Calculated properties

We ran DFT (LDA) on trigonal Ge₃C [P3m1] (at 4 GPa) and found that its volume per atom is 16.0 Å³/atom.

We ran PET-OMAD-S (machine-learned potential) on In2Ga2AlN5 [C2221] and found that its compression modulus is 161 GPa.

When Au (Fm-3m) is measured, the shear modulus is 27 GPa, the Young's modulus is 78.5 GPa (fcc), the C11 is 186 GPa (fcc) and the C12 is 157 GPa (fcc, single crystal, 298 K). We ran DFT (PBEsol) on Au [Fm-3m] and found that its density of electronic states g(E) within roughly 0.2 eV on either side of the Fermi level is 0.285 states/eV per atom, its ⟨vF⟩ is 13.34 10⁵ m/s, its GH is 23.66 GPa, its Young's modulus E in the Hill approximation is 67.92 GPa, its C11 is 192.6 GPa and its C12 is 166.1 GPa.

When AlGaAs2 [P-3m1] is calculated with rVV10, the density ρ is 4.101 g/cm3, the average nearest-neighbor distance ⟨dNN⟩ is 2.469 Å, the a is 4.062 Å, the unit-cell edge length c is 13.97 Å and the mean bond length between the Ga site and its 4 nearest neighbours is 2.541 Å.

We ran PBE0@PBE on CdHgZn2S4 [Cm] (at 1.5 GPa) and found that its theoretical bandgap energy is 2.60 eV.

When 2H-aluminum phosphide (at 4 GPa) is calculated with DFT (PBEsol) (remark: without LO-TO splitting), the highest phonon wavenumber at q = 0 (without LO–TO splitting) is 455 cm^-1.

When a sheet of Ga₈Te₂Se₅S is calculated with LAK (remark: doubtful), the ionization potential (IP) is 5.78 eV.

We ran DFT (PBE) on hexagonal Cd₃B₂Sn₃C₂ [P6̄m2] and found that its volume per atom is 18.4 Å³/atom.